Crystal, Space group, Case, Method, Calculated band-gap energy [eV], measured
(11-20)-oriented rhombohedral CSi3 surface, R3m, film 4.9 angstroms in thickness, LDA, 0.00, -
(110)-oriented zinc-blende Si0.5Ge0.5 surface, -, "6.0 Å slab, dangling bonds saturated with H", PBE0@PBE, 2.92, "Si0.5Ge0.5 (alloy, amorphous): optical gap 1.45 eV (film, hydrogenated a-Si,Ge:H, about 50 at.% Ge, glow discharge, Tauc plot)"
(11-20)-oriented A-type Y2O3 surface, P-3m1, film 7.3 angstroms in thickness, HSE06@PBE, 4.22, bulk Y2O3 (Ia-3): band gap 5.6 eV (approximate)
orthorhombic InAlAsSb, Pmm2, -, GW (G₀W₀@PBE), 0.75, -
TiO2(B), -, "(100) face, film 17.3 angstroms in thickness", HSE06, 4.40, "TiO2 (TiO2 (B), C2/m): band gap 3.0 eV (n-type)"
2H-SnS2, P-3m1, "sheet, 4 layers", PBE+D3(BJ), 1.40, SnS2 (P-3m1): band gap 2.27 eV (monolayer)
(010)-oriented orthorhombic CuSe2 surface, -, film 12.5 angstroms in thickness, PBEsol, 0.00, "bulk CuSe2 (Pa-3): band gap 0 eV (a metal, no gap)"
CdHfO3, R3c, -, r2SCAN, 2.95, -